First-principles data

When Ga3AlPAs3 [Amm2] (-0.75% biaxial strain in the (001) plane) is calculated with LAK, the volume is 22.9 Å³ per atom. When IrPd₃Al₄ [P4/mmm, no. 123] is calculated with BLYP, the density of states within about 0.2 eV of the Fermi level is 0.269 states/eV per atom. When Cd₂Mg₅O₇ [R3m, no. 160] is calculated with mTASK, the calculated band gap is 2.54 eV. We ran PBEsol on V₂Ta [P3̄m1, no. 164] (in the unit cell of V₂W) and found that its resistivity times mean free path, ρλ (in the basal plane) is 4.830 10⁻¹⁶ Ω m² and its resistivity times mean free path, ρλ (along c) is 4.074 10⁻¹⁶ Ω m². When Al₃B₂As₅ [R3m, no. 160] (biaxial ε∥ = +1.2%, (101̄0) plane) is calculated with r2SCAN, the lowest optical phonon at the zone centre (negative if imaginary) is 57.45 cm⁻¹. When Cu₃SbTe₄ [I4̄2m, no. 121] is calculated with r²SCAN+D3(BJ), the density of states within about 0.2 eV of the Fermi level is 0.280 states/eV per atom. We ran HISS on SrSc2In3 [P4/mmm] (on the lattice of CaSc2In3) and found that its calculated band gap is 0.00 eV. We ran r2SCAN on Pt₄Cu [I4/mmm, no. 139] and found that its density is 19.25 g/cm³, its mean distance to the nearest neighbour is 2.688 Å, its lattice constant a is 2.759 Å, its lattice constant c is 19.14 Å and its mean distance from the Pt site to its 12 nearest neighbours is 2.758 Å. When YAgCuIn [F4̄3m, no. 216] (in the unit cell of ScAgCuIn) is calculated with HSE06, the density of states within about 0.2 eV of the Fermi level is 0.240 states/eV per atom and the mean Fermi velocity is 8.956 10⁵ m/s. We ran BEEF-vdW on BaTiMnP₂O [Pmmm, no. 47] (remark: doubtful: it includes the strain energy of another functional's geometry) and found that its formation energy is -1.35 eV per atom. When SrGeS₂ [R3̄m, no. 166] is calculated with r2SCAN, the volume is 23.9 Å³ per atom. When B3 calcium selenide is calculated with r2SCAN, the calculated band gap is 3.67 eV. Experimentally, CaSe (Fm-3m) has a band gap of 3.85 eV. We ran HSE06 on AgGa₃As₂Se₂ [P4̄m2, no. 115] and found that its calculated smallest direct gap is 0.988 eV. When AgNaSn₂I₆ [R3, no. 146] is calculated with HSE06, the calculated band gap is 2.36 eV. We ran r²SCAN+SOC on K2NaLuF6 [I4/m] and found that its formation energy is -3.56 eV per atom. When Ni₇Ge [Fm3̄m, no. 225] (biaxial ε∥ = +2.4%, (001) plane) is calculated with PBEsol, the lowest optical phonon at the zone centre (negative if imaginary) is 94.79 cm⁻¹. When ZnScIrPt [F4̄3m, no. 216] is calculated with PBEsol (remark: without LO-TO splitting), the highest zone-center phonon frequency is 269 cm⁻¹. When ScAgZnSn [Pmmm, no. 47] is calculated with PET-OMat-S (machine-learned potential), the bulk modulus is 74 GPa. We ran HSE12s on Ta₂Cu [I4/mmm, no. 139] (in the unit cell of Ta₂Pt) (remark: without LO-TO splitting) and found that its highest zone-center phonon frequency is 185 cm⁻¹. We ran PBEsol on Cs₃Ag₂Cl₂Br₃ [I4/mmm, no. 139] (under uniaxial strain of +1% in the [110] direction) and found that its lowest optical phonon at the zone centre (negative if imaginary) is 15.83 cm⁻¹, its mean electronic relative permittivity is 3.228 and its long-wavelength refractive index (mean over directions) is 1.797. When BaCrNiAs₂ [I4̄m2, no. 119] (under an applied pressure of 4 GPa) is calculated with PBEsol, the calculated band gap is 0.00 eV. We ran SevenNet-0 (machine-learned potential) on Ti3S [R-3c] (remark: doubtful: it relaxed to a cell whose proportions differ from the given one's by over 8%) and found that its volume is 16.7 Å³ per atom. When anti-CdI2-type tantalum hemicarbide (shear strain of +3.6% between the [112̄0] and [11̄00] directions) is calculated with HISS, the calculated band gap is 0.00 eV. In experiments on unstrained Ta2C (P-3m1), the band gap is 0 eV (a metal, no gap). We ran HSE06 on Ta₂Nb₂CN [P3m1, no. 156] (remark: without LO-TO splitting) and found that its highest zone-center phonon frequency is 662 cm⁻¹. We ran vdW-DF2 on MgZn₄S₃Se₂ [R3m, no. 160] and found that its volume is 23.6 Å³ per atom. We ran PET-OMat-S (machine-learned potential) on BaCaSbBr [R3̄m, no. 166] and found that its elastic constant C44 is 17.38 GPa, its Poisson's ratio (Hill average) is 0.297, its longitudinal speed of sound in a polycrystal is 3.286 km/s, its transverse speed of sound in a polycrystal is 1.766 km/s and its elastic Debye temperature is 172.4 K. When Pb4Sn2S2TeSe3 [C2] is calculated with HSE06 (remark: doubtful), the hole mass (harmonic mean over directions) is 0.117 m_e. We ran PBEsol on palladium diantimonide [Pnnm, no. 58] (under uniaxial strain of +1.2% in the [010] direction) and found that its lowest optical phonon at the zone centre (negative if imaginary) is 68.92 cm⁻¹. We ran PBEsol on Cu₂NiO₂ [P3̄m1, no. 164] (remark: doubtful: the cell is unstable against strain in DFT) and found that its elastic constant C11 is 232.5 GPa, its elastic constant C12 is 136.3 GPa, its elastic constant C13 is 136.3 GPa, its elastic constant C33 is 254.0 GPa and its elastic constant C44 is -306.9 GPa. We ran HSE06 on CdAl₂ [Fm3̄m, no. 225] and found that its elastic constant C44 is 18.00 GPa and its Poisson's ratio (Hill average) is 0.442. When Sc3Se2S [Immm] (+1% uniaxial strain along [001]) is calculated with MS0, the density of states within about 0.2 eV of the Fermi level is 0.511 states/eV per atom, the energy relative to the unstrained cell is 0.459 meV/atom and the uniaxial stress, positive in tension is 1.040 GPa. When CaMg₂NBi [P4/mmm, no. 123] is calculated with PET-OMAD-S (machine-learned potential), the shear modulus (Hill average) is 54.26 GPa, the Young's modulus (Hill average) is 129.6 GPa, the highest zone-centre vibration of the computed cell is 438.8 cm⁻¹, the Poisson's ratio (Hill average) is 0.194, the longitudinal speed of sound in a polycrystal is 5.110 km/s and the transverse speed of sound in a polycrystal is 3.148 km/s.